[PBEsol] VHfN2 (11-20) (No. 187), film thickness 5.9 Å: theoretical band gap = 0.00 eV
[PET-OMAD-S+D3(BJ) (machine-learned potential)] Sb8Se5S7 (No. 6), neutral hydrogen interstitial defect, 40-atom host supercell, chemical potentials taken from the elemental phases: defect formation energy = 0.26 eV
[PBE] MnP-type nickel monosilicide (100), film thickness 5.2 Å: work function = 4.92 eV; vs experiment: NiSi (Pnma): work function = 4.84 eV
[PBE+D3(BJ)] TaVTe4 (No. 10), nanosheet, 2-layer-thick film: density of states within about 0.2 eV of the Fermi level = 0.534 states/eV per atom, spin polarisation near the Fermi level = 10.82 %, largest spin moment on one atom = 1.270 μB
[PET-OMAD-S+D3(BJ) (machine-learned potential)] MoWS2Te2 (No. 8): energy of formation = -0.57 eV/atom
[HSE06] SnGe2SeTe2 (No. 8), neutral tellurium vacancy defect (site 2 of 2), periodic cell with 24 atoms: theoretical widest gap near the Fermi level = 0.502 eV, theoretical gap between filled and empty levels = 0.502 eV
[PBEsol] LiC6 (No. 191), copper-for-lithium substitution, -3% (0001) epitaxial strain, dopant fraction 1/6: density of states within about 0.4 eV of the Fermi level = 0.161 states/eV per atom
[PBE] diamond cubic elemental tin (110), slab thickness 14.1 Å, H-passivated: surface energy relative to the bulk and H2 molecules = 0.477 J/m²
[HSE03] W4Se7Te (No. 156): theoretical widest gap near the Fermi level = 1.008 eV, theoretical gap between filled and empty levels = 1.008 eV
[LDA] ZrSeTe (No. 156), nanosheet, layer number N = 1: energy of formation = -1.10 eV/atom
[PBE] CuPt-ordered Ga2AsSb (No. 160), aluminum-for-gallium substitution (next to 3 As and 1 Sb), on 1 of 14 sublattice sites (remark: doubtful: it includes the strain energy of another functional's geometry): substitution energy = -0.17 eV
[PBEsol] Ag3AsO4 (P-43n): density of states within about 0.4 eV of the Fermi level = 0.322 states/eV per atom
[r2SCAN] CuTa3 (111) (No. 221), film thickness 4.6 Å: theoretical band gap = 0.00 eV
[rev-vdW-DF2] GeBiSbSe4 (No. 160), neutral selenium vacancy defect (next to 3 Bi and 3 Ge), 28-atom host supercell, chemical potentials taken from the elemental phases: defect formation energy = 1.70 eV
[PBEsol] gamma-lithium aluminium oxide: mean electron mass = 0.47 m_e
[PBE] BaSb2O6 (P-31m), Y substituting for Ba, 1 in 6: substitution energy = 0.83 eV
[SevenNet-0 (machine-learned potential)] Al5Cu3Ni2 (No. 123) (remark: doubtful: it relaxed to a cell whose proportions differ from the given one's by over 8%): lowest optical phonon at the zone centre (negative if imaginary) = 34.09 cm⁻¹
[HSE06@PBE] Li2HfO3 (C2/m), (100) surface, 18.7 Å film: electron affinity = 1.15 eV
[LDA] PtCo2Ti3GeSi2 (No. 38) (remark: doubtful: it includes the strain energy of another functional's geometry): energy of formation = -0.85 eV/atom
[TPSS] Ag5O6I (R-3c), Hg substituting for Ag (9-fold site), 1 in 10 (remark: doubtful: it includes the strain energy of another functional's geometry): substitution energy = -0.09 eV
[PBE] InGaN2 (R-3m), (10-10) surface, 5.5 Å film: mean distance to the nearest neighbour = 1.984 Å, distance between the film's outermost nuclei = 7.880 Å, shortest distance between two atoms = 1.817 Å
[PBEsol+D3(BJ)] wurtzite aluminium nitride (10-10), film thickness 8.1 Å: electron affinity = 3.13 eV; vs experiment: AlN (P63mc): electron affinity = 1.9 eV
[MACE-MPA-0 (machine-learned potential)] iron trichloride, zirconium-for-iron substitution in a sheet, on 1 of 8 sublattice sites: substitution energy = -5.47 eV
[revPBE] elemental rhodium (111) (No. 225), film thickness 10.9 Å (remark: doubtful: it includes the strain energy of another functional's geometry): surface energy = 1.82 J/m2
[PBEsol] Ga5As2Sb3, (100) slab, approx. thickness: 8 Å, orientation: {110} (parent cubic basis), substitution: P for outermost As: theoretical band gap = 0.76 eV
[PBEsol] Ni2PdFe (100) (No. 139), film thickness 3.6 Å: net moment = 1.20 μB/atom
[PBEsol] Mg3ZnO4 (P4/mmm), (110) surface, 4.2 Å film: electron affinity = 2.58 eV
[PBEsol] silicon(IV) oxide (010) (No. 9), film thickness 13.2 Å: electron affinity = 4.94 eV; vs experiment: SiO2 (amorphous): electron affinity = 0.9 eV (298 K)
[LDA] hexagonal trisodium bismuthide (10-10) (No. 194), film thickness 14.0 Å (remark: doubtful: it includes the strain energy of another functional's geometry): surface energy = 0.64 J/m2
[PBEsol] elemental lithium (No. 166): volume = 20.1 Å³/atom; vs experiment: Li (Im-3m): volume = 21.63 Å³/atom (293 K, diffraction)
[PBE] ReP3 (001) (No. 62), film thickness 10.3 Å: mean distance to the nearest neighbour = 2.264 Å, distance between the film's outermost nuclei = 9.713 Å, shortest distance between two atoms = 2.162 Å
[PBE] SnPbSSe (No. 160): lattice constant a = 4.265 Å, lattice constant c = 21.00 Å, density = 6.578 g/cm³, mean distance to the nearest neighbour = 2.958 Å, shortest distance between two atoms = 2.946 Å